Formula & Space group & System & Method & Remark & Result & measured \\
\hline
InGa3N2As2 & No. 8 & - & hybrid DFT (HSE06) & - & density of states within about 0.2 eV of the Fermi energy 0.134 states/eV per atom & - \\
Pb2HfRuO6 & I4/m & - & TM & - & magnetic moment per atom 0.2 μ_B/atom & - \\
MnFe2Ni3 & No. 38 & (010)-oriented surface, slab thickness = 5.2 Å & BEEF-vdW & doubtful: it includes the strain energy of another functional's geometry & surface energy σ 2.1 J m-2 & - \\
CaAl2Te4 & No. 97 & (100)-oriented surface, slab thickness = 8.0 Å & DFT (PBEsol) & - & electron affinity χ 3.7 eV & - \\
Gd2AgZn & No. 123 & - & DFT (PBEsol) & - & magnetic moment per atom 3.7 μ_B/atom & - \\
ordered In0.5Ga0.5N & No. 160 & Vac_N^0 defect (next to 3 Ga and 1 In), 28 atoms/cell & DFT (r2SCAN) & - & theoretical largest eigenvalue gap in the neighborhood of the Fermi level 1.692 eV; theoretical E_gap (HOMO-LUMO) 0.000 eV & In0.5Ga0.5N (alloy, wurtzite, P63mc): band gap = 1.75 eV (film, 295 K, optical absorption) \\
BaSrMn2F12 & No. 166 & - & hybrid DFT (HSE06) & doubtful: it includes the strain energy of another functional's geometry & formation energy -3.1 eV/atom & - \\
Ge2Si & No. 5 & (100)-oriented surface, 8.3 Å slab, dangling bonds saturated with H & DFT (LDA) & doubtful: it includes the strain energy of another functional's geometry & γ (relative to bulk and molecular H2) 0.088 J m-2 & - \\
W2Mo3S4Se6 & Cm & sheet, 1 layer & HSE12s & - & electron affinity χ 4.0 eV & - \\
AgAu2InSb2 & P-4m2 & neutral In vacancy, 24-atom cell, from the pure elements & GAM & doubtful: it includes the strain energy of another functional's geometry & formation enthalpy -0.7 eV & - \\
Cd5Se4Te & I-4 & (100) surface, 19.5 Å film & hybrid DFT (HSE06) & - & average nearest-neighbor distance ⟨d_NN⟩ 2.614 Å; distance between the top and bottom atomic planes of the slab 19.26 Å; shortest interatomic contact 2.444 Å & - \\
HfMnIr2Co2Al2 & No. 115 & Ga_Al defect (8-fold site), 1/8 substitution & DFT (PBEsol) & - & a-axis length 4.205 Å; c lattice constant 6.093 Å; average nearest-neighbor distance at the 8-coordinate dopant site 2.556 Å; relative change in volume per atom 0.101 % & - \\